Computed values

Task: estimate the PET-OMat-S (machine-learned potential) result for a (010) slab of ruthenium nickel germanide RuNiGe₂ (Pmn2₁, No. 31) (11.2 Å film).
Answer: surface energy 2.0 J/m^2

Q: What does LDA give for a (112̄0) slab of CdGeN₂ (cadmium germanium nitride) (R3m, No. 160) (10.0 Å film) (remark: doubtful: it includes the strain energy of another functional's geometry)?
A: The surface energy is 0.8 J/m^2.

Task: estimate the r2SCAN+D3(BJ) result for Hf₃S₅Se (R3, No. 146).
Answer: unit-cell parameter a 6.304 angstrom, lattice parameter c 17.83 angstrom, mass per unit volume 6.289 g/cm^3, ⟨d_NN⟩ 2.546 angstrom and mean interlayer spacing ⟨d⟩ 5.944 angstrom

Q: What does PBEsol give for a (010) slab of tantalum niobium phosphide TaNbP₂ (Pmm2, No. 25) (14.9 Å film)?
A: The surface energy is 3.1 J/m^2.

Q: What does r2SCAN give for aluminum at the carbon position (next to 1 C) in Si₃C₅ (P4̄3m, No. 215) (1 in 40)?
A: The maximum spin magnetic moment on a single atom is 0.036 μB.

Q: What does PBE give for the barium lead tin oxide Ba₂PbSnO₆ (C2/m, No. 12)?
A: The unit-cell parameter a is 10.46 angstrom, the unit cell dimension b is 6.030 angstrom and the lattice parameter c is 6.089 angstrom.

Q: What does HSE06 give for neutral antisite selenium on the tellurium sublattice (3-fold site) in a sheet of Sc₄Se₃Te₃ (20-atom cell)?
A: The IP is 6.1 eV.

Q: What does PBEsol give for Li2Zn3Te4 (P-43m)?
A: The mass per unit volume is 5.116 g/cm^3, the ⟨d_NN⟩ is 2.662 angstrom, the unit-cell parameter a is 6.161 angstrom and the average distance from Li to its 4 nearest neighbors is 2.668 angstrom.

Q: What does SevenNet-l3i5 (machine-learned potential) give for Ba₅SrGaBiO₂ (Pmm2, No. 25)?
A: The mean atomic volume is 33 A^3/atom.

Q: What does PBEsol give for nitrogen at the oxygen position (site 3 of 6) in hafnium zirconium oxide Hf₃ZrO₈ (Pmm2, No. 25) (12.5% N) (remark: doubtful: the moment doesn't fit the electron count, so bands are partly filled on this k-mesh)?
A: The net magnetic moment of the simulation cell (spin only) is 0.573 μB and the maximum spin magnetic moment on a single atom is 0.293 μB.

Q: What does MACE-MPA-0 (machine-learned potential) give for a (010) slab of hafnium niobium oxide HfNbO₄ (Pmmn, No. 59) (7.2 Å film)?
A: The surface energy is 0.8 J/m^2.

Task: estimate the r2SCAN result for Te substituting for Se in chalcopyrite CuAlSe2 (I-42d) (1 in 16).
Answer: unit-cell parameter a 5.626 angstrom, lattice parameter c 11.09 angstrom, average bond length at the dopant site (4 nearest neighbors) 2.560 angstrom and relative change in volume per atom 1.590 %

Task: estimate the PBE result for chlorine at the oxygen position in rutile vanadium dioxide (P4₂/mnm, No. 136) (1 in 16) (remark: doubtful: it includes the strain energy of another functional's geometry).
Answer: substitution energy E_sub 2.5 eV

Task: estimate the r2SCAN result for arsenic at the phosphorus position in antifluorite diiridium phosphide (1 in 8).
Answer: unit-cell parameter a 5.581 angstrom, average bond length at the dopant site (8 nearest neighbors) 2.464 angstrom and relative change in volume per atom 1.265 %

Task: estimate the PBE result for the manganese cobalt boride MnCoB₂ (Pmn2₁, No. 31).
Answer: magnetic moment per atom 0.5 μB/atom
Experiment gives Co0.5Mn0.5B (alloy, Pnma) a saturation moment per atom of 0.4245 μB (VSM).

Q: What does PBEsol give for a (110) film of InP (indium(III) phosphide) (about 8 Å thick)?
A: The CBM depth below vacuum is 4.0 eV.

Q: What does LDA give for the (0001) surface of SnO2 (P3121) (10.4 Å film)?
A: The surface energy is 0.9 J/m^2.

Task: estimate the rev-vdW-DF2 result for Sb substituting for Sn in α-SnO (P4/nmm) (12.5% Sb).
Answer: unit-cell parameter a 3.826 angstrom, lattice parameter c 4.702 angstrom, average bond length at the dopant site (4 nearest neighbors) 2.131 angstrom and relative change in volume per atom -3.968 %

Q: What does PBEsol give for the tantalum niobium phosphide TaNbP₄ (Cm, No. 8)?
A: The VRH shear modulus G is 114.8 GPa, the E_VRH is 281.6 GPa, the VRH Poisson's ratio is 0.227, the longitudinal acoustic velocity (polycrystalline average) is 6.781 km s⁻¹, the polycrystalline transverse sound velocity is 4.032 km s⁻¹ and the θ_D^el is 532.1 K.

Task: estimate the PW91 result for a (001) film of titanium nickel silicide TiNiSi₂ (about 10 Å thick (on the ordered crystal's own axes)).
Answer: average DOS within approximately ±0.2 eV of the Fermi level 0.660 states/eV per atom

Q: What does vdW-DF-cx give for Al₂PAs (R3m, No. 160)?
A: The hole conductivity effective mass (directional harmonic mean) is 0.284 m0.

Q: What does vdW-DF give for the K-Pt-Pd compound K₄PtPd (R3̄m, No. 166) (remark: doubtful)?
A: The electron band mass is 0.41 m0.

Q: What does r2SCAN give for a neutral carbon vacancy (site 1 of 3) in Si₆C₅Ge (Pmm2, No. 25) (48-atom cell)?
A: The mean outward displacement of first-shell atoms from the defect site is -0.077 angstrom and the largest displacement of a host atom is 0.374 angstrom.

Task: estimate the HSE06 result for arsenic at the antimony position in rhombohedral antimony triiodide (1 in 8).
Answer: calculated largest energy gap near the Fermi level 2.675 eV and calculated HOMO-LUMO gap 2.675 eV
As measured, undoped SbI3 (R-3) has a band gap of 2.2 eV.